DFT results

With rVV10, we obtain for Al1 Pd1 Rh1 Zn1 [P4mm, tetragonal] (under uniaxial strain of +3% in the [110] direction) an atomic volume of 14 Å³/atom.
Calculations on Cs3 O2 S2 Ta1 [Imm2, orthorhombic] (under 2 GPa pressure) with r²SCAN+D3(BJ) yield a lowest ω_opt(Γ) (< 0 if imaginary) of -72.13 cm^-1, an average electronic part of the relative permittivity of 3.214 and an orientationally averaged refractive index in the long-wavelength limit of 1.793.
With GGA-PBEsol, we obtain for Cu1 Sr2 Zn1 [R3m, rhombohedral] (lattice fixed to that of Sr2PtZn) (remark: without LO-TO splitting) a maximum zone-center phonon frequency (no LO-TO splitting) of 163 cm^-1.
With SevenNet-l3i5 (machine-learned potential), we obtain for Ag1 Mg3 Ru2 [P4/mmm, tetragonal] a second-order elastic constant C44 of 34.96 GPa and a Hill-averaged Poisson ratio of 0.354.
Calculations on ordered Hf0.5Ti0.5Ag [P4mm, tetragonal] with r²SCAN (remark: without LO-TO splitting) yield a maximum zone-center phonon frequency (no LO-TO splitting) of 248 cm^-1.
With MS-B86bl, we obtain for Si2 Sn1 [Imma, orthorhombic] ((001) biaxial strain, ε_∥ = -2.25%, ε_⊥ = 0) a density of states N(E) averaged over approximately E_F ± 0.2 eV of 0.124 states/eV per atom.
Calculations on ordered ZnS0.25Se0.75 [P3m1, trigonal] with GGA-PBEsol yield a heat of formation of -0.7 eV atom⁻¹.
Calculations on Cd2 Hg2 Se3 Te1 [Pm, monoclinic] (+1.5% isotropic strain within the (100) plane) with r²SCAN (remark: without LO-TO splitting) yield a maximum zone-center phonon frequency (no LO-TO splitting) of 179 cm^-1.
Calculations on Ca2PtSn [P4/mmm] with GGA-PBEsol yield a K_0 of 53 GPa.
Calculations on SnSi3O8 [Pmmm] with GGA-PBEsol yield a static dielectric constant ε_0 of 16.
With SCAN+rVV10, we obtain for InAl3P3As [R3m] an atomic volume of 22 Å³/atom.
Calculations on Fr5HCl4 [I4/m] with LAK (remark: doubtful: it includes the strain energy of another functional's geometry) yield a heat of formation of -1.8 eV atom⁻¹.
Calculations on Cs1 Cu1 K4 O2 S1 [P4/mmm, tetragonal] with HISS+SOC yield a second-order elastic constant C13 of 16.96 GPa, a second-order elastic constant C33 of 64.26 GPa, a second-order elastic constant C44 of 7.04 GPa, a Hill-averaged Poisson ratio of 0.313, an isotropic aggregate V_P of 3.989 km s⁻¹ and a transverse elastic wave velocity in the polycrystal of 2.083 km s⁻¹.
With HSE, we obtain for Cu1 Mg1 Zn1 Zr1 [F-43m, cubic] an atomic volume of 17 Å³/atom.
Calculations on In5 N4 P1 [R3m, rhombohedral] (under 10 GPa pressure) with GGA-PBEsol yield a theoretical E_gap of 0.0 eV.
Calculations on Al2 Ga1 In2 N5 [Cm, monoclinic] with HSE yield a theoretical E_gap of 2.3 eV.
With CHGNet 0.3.0 (machine-learned potential), we obtain for tantalum monoboride [Cmcm, orthorhombic] (uniaxial ε_[001] = +1.5%, ε_⊥ = 0) (remark: without LO-TO splitting) a maximum zone-center phonon frequency (no LO-TO splitting) of 394 cm^-1.
Experiment gives ZnSnSb2 (I-42d) a band gap of 0.4 eV. With DFT-LDA, we obtain for chalcopyrite zinc tin antimonide (remark: doubtful: the gap is so narrow that the bands may be crossed or inverted) a theoretical E_gap of 0.0 eV.
With GGA-PBEsol, we obtain for Hf1 O8 P2 Sr1 [C2/m, monoclinic] a theoretical lowest direct bandgap of 4.714 eV.
With PET-OMat-S (machine-learned potential), we obtain for Ca1 K2 S4 Sn1 [P2/m, monoclinic] a Hill-averaged shear modulus G_H of 23.70 GPa, a Hill Young's modulus E_H of 58.71 GPa, a Hill-averaged Poisson ratio of 0.239, an isotropic aggregate V_P of 4.853 km s⁻¹, a transverse elastic wave velocity in the polycrystal of 2.843 km s⁻¹ and a Debye temperature from elastic wave velocities of 317.4 K.
With optB86b-vdW, we obtain for Mg2 O8 Os1 Ru1 [P2, monoclinic] a density of states N(E) averaged over approximately E_F ± 0.4 eV of 0.501 states/eV per atom, a spin polarisation near the Fermi level of 0.14 % and a largest atomic spin magnetic moment of 1.260 μ_B.
Calculations on Be1 Se2 Zn1 [I-42d, tetragonal] with DFT-LDA yield a static dielectric constant ε_0 of 9.
With r²SCAN+D3(BJ)-ATM, we obtain for strontium aluminum niobate [Fm-3m, cubic] (uniaxial ε_[110] = +1.6%, ε_⊥ = 0) (remark: without LO-TO splitting) a maximum zone-center phonon frequency (no LO-TO splitting) of 838 cm^-1.
Calculations on Co2 Hf1 In1 [Immm, orthorhombic] with mBEEF yield a density of states N(E) averaged over approximately E_F ± 0.4 eV of 0.739 states/eV per atom, a spin polarisation near the Fermi level of -24.02 % and a largest atomic spin magnetic moment of 1.029 μ_B.